- V₂TiSSe₅ (P3m1): rev-vdW-DF2 ΔH_f -0.90 eV per atom
- ZnAu₂PdY₄ (R3̄m): r2SCAN calculated energy band gap 0.00 eV
- Hg₄Pd₄La₃ (Immm): HSE06 DOS near E_F (about ±0.4 eV) 0.451 states/eV per atom
- B20 NiSi (P213), +4.5% shear strain between [001] and [110]: HSE06 DOS near E_F (about ±0.2 eV) 0.217 states/eV per atom
- Mg₂GeO₄ (I4̄2d): HSE06 lattice parameter a 7.101 Å, cell parameter along the c axis 6.728 Å, ρ 3.627 g/cm3, ⟨d_NN⟩ 1.815 Å, shortest Ge–X distance (X in the first shell) 1.755 Å, largest Ge–ligand distance in the first coordination shell 1.755 Å; vs lab value: Mg2GeO4 (olivine, Pnma): density = 4.04 g/cm³
- FeAg₈ (I4/mmm): SevenNet-l3i5 (machine-learned potential) (remark: not the ground state) bulk elastic modulus 104 GPa
- ZnCdRb₂F₆ (Fm3̄m): r2SCAN ΔH_f -2.78 eV per atom
- Ga₂Ni₃IrMn₂ (P4̄m2): BLYP calculated energy band gap 0.00 eV
- C₄H₅ClN₂O₄ (P2₁/c), at 4.5 GPa: r2SCAN+D3(BJ) volume per atom 8.6 Å³ per atom; vs lab value: C4H5ClN2O4 (P21/c) at ambient pressure: volume = 10.63 Å³/atom (294 K, diffraction)
- SnBa₆O₈ (Fm3̄m): PBEsol electron effective mass 0.41 m_0
- Mg₄Cd₂S₅Se (P3m1): PET-OMat-S (machine-learned potential) (remark: without LO-TO splitting) highest optical phonon frequency at Γ 373 cm-1
- Na2BaSrB2O6 (Cm), -2% biaxial strain in the (100) plane: r2SCAN (remark: doubtful) directional harmonic mean hole mass ⟨1/m_h*⟩⁻¹ 2.028 m_0
- C₆H₈B₂Te₄ (P1̄), at 2 GPa: DSH calculated energy band gap 2.34 eV
- 4H-SiC (P6₃mc): HSE06 volume per atom 10.3 Å³ per atom; vs lab value: SiC (R3m): volume = 10.33 Å³/atom (diffraction)
- Ga₄ScY₃O₁₂ (Pm), on the lattice of Y3ScAl4O12: MACE-MPA-0 (machine-learned potential) Hill-averaged shear modulus G_H 97.10 GPa, Young's modulus (Voigt–Reuss–Hill average) 259.2 GPa, Poisson's ratio (Voigt–Reuss–Hill average) 0.335, longitudinal sound velocity v_l (polycrystalline) 7.858 km/s, polycrystalline shear wave velocity 3.918 km/s, elastic Debye temperature θ_D 602.1 K
- alpha-cristobalite GeO₂ (P4₁2₁2), +0.8% biaxial strain in the (100) plane: PBEsol directional harmonic mean hole mass ⟨1/m_h*⟩⁻¹ 2.773 m_0, strain-induced change in total energy 0.040 meV per atom, mean in-plane stress σ_∥ (positive = tensile) 0.398 GPa
- Al₂CoPt₂ (I4/mmm), on the lattice of Ru2CoAl2: PBEsol net spin moment 0.32 μ_B/atom
- GaPdBa (P2₁/c): rev-vdW-DF2 (remark: doubtful: it includes the strain energy of another functional's geometry) ΔH_f -0.64 eV per atom
- Ag3GeS4 (Pmn21), +2% uniaxial strain along [001], other dimensions held: r2SCAN-L DOS near E_F (about ±0.4 eV) 0.633 states/eV per atom
- YbLiSe₂ (R3̄m): BEEF-vdW (remark: without LO-TO splitting) highest optical phonon frequency at Γ 232 cm-1
- In2Ga2GeO8 (C2/m), -3% biaxial strain in the (001) plane: PBEsol electron effective mass 0.25 m_0
- Pt₂Ge₂TeSe (P2₁), +2% uniaxial strain along [010], other dimensions held: r2SCAN strain-induced change in total energy 5.694 meV per atom, uniaxial normal stress (compression negative) 4.669 GPa
- YBrClI (P1̄), -1% uniaxial strain along [010]: LDA (remark: doubtful) directional harmonic mean hole mass ⟨1/m_h*⟩⁻¹ 3.954 m_0
- InSbO₄ (Cmmm), on the lattice of BiSbO4: HSE12s calculated min. direct gap 1.402 eV
- TiBi₂CaO₆ (R3), at 8 GPa: TPSSh calculated energy band gap 3.73 eV
- C₆F₈O₄ (P1̄), at 1.5 GPa: rVV10 ΔV/V -8.642 %
- TaRbP₂O₈ (C2/m), +0.5% uniaxial strain along [001]: EV93 (remark: doubtful) directional harmonic mean hole mass ⟨1/m_h*⟩⁻¹ 3.805 m_0
- BeAs₂ (C2/c), at 16 GPa: TM directional harmonic mean hole mass ⟨1/m_h*⟩⁻¹ 0.172 m_0
- Zr₂Si (I4/mcm), +0.75% uniaxial strain along [001]: HSE06 DOS near E_F (about ±0.2 eV) 0.281 states/eV per atom
- CH₇P₇O₄ (Pc), +2% biaxial strain in the (100) plane: rVV10 directional harmonic mean hole mass ⟨1/m_h*⟩⁻¹ 1.085 m_0, strain-induced change in total energy 0.854 meV per atom, mean in-plane stress σ_∥ (positive = tensile) 0.494 GPa
- GaAg₂Cd₆ (P3̄m1): r2SCAN volume per atom 20.1 Å³ per atom
- Ni7Ge (P-6m2), +3.6% biaxial strain in the (0001) plane: rVV10 volume per atom 11.9 Å³ per atom